First-principles data

The (010) surface of K₂AgVS₄ in No. 70 (16.1 Å film) was studied in HISS, where its theoretical minimum vertical band gap equals 2.243 eV.
A (11-20) film of CuFeSb (about 8 Å thick, with Au for the outermost Cu) was studied in HSE06 hybrid DFT, where its theoretical band gap E_g equals 0.00 eV.
A neutral In vacancy in Ni2CuIn in I-4m2 (32-atom cell, from the pure elements) was studied in SevenNet-0 (machine-learned potential), where its formation energy E_f equals 1.74 eV.
Within HSE06 hybrid DFT, the (11-20) surface of scandium monosulphide in No. 194 (5.4 Å film) is found to have a theoretical band gap E_g of 0.00 eV. In experiments on bulk ScS (Fm-3m), the band gap is 0 eV (a metal, no gap).
Within v2-sregTM, ZrPtGe in No. 62 is found to have an electronic density of states near the Fermi level (within about 0.4 eV) of 0.282 states/eV per atom.
Within HSE03, neutral O at an interstitial site in Sr₃Zn₁₁ in No. 12 (28-atom cell) is found to have an electronic density of states near the Fermi level (within about 0.4 eV) of 0.314 states/eV per atom.
Within HSE06 hybrid DFT, the (110) surface of Sc₂PdAu in No. 123 (9.4 Å film) (remark: doubtful: it includes the strain energy of another functional's geometry) is found to have a surface energy γ of 1.22 J/m2.
The (010) surface of BaScAuTe₃ in No. 11 (13.0 Å film) was studied in HSE06 hybrid DFT, where its theoretical minimum vertical band gap equals 1.667 eV.
The (110) surface of W₅Ag₂ in No. 12 (4.4 Å film) was studied in r²SCAN+SOC, where its electronic density of states near the Fermi level (within about 0.2 eV) equals 0.865 states/eV per atom.
Within DFT (PBEsol), a neutral Y vacancy in Y2GaSi2 in P4/mbm (30-atom cell) is found to have an electronic density of states near the Fermi level (within about 0.4 eV) of 0.383 states/eV per atom.
Within DFT (PBEsol), the (001) surface of V₂Al₃ in No. 213 (11.6 Å film) is found to have an electron work function of 4.24 eV.
A neutral missing Mo atom in Nb₃MoN₄ in No. 187 (32-atom cell, from the pure elements) was studied in HSE06 hybrid DFT (remark: doubtful: it includes the strain energy of another functional's geometry), where its formation energy E_f equals -0.23 eV.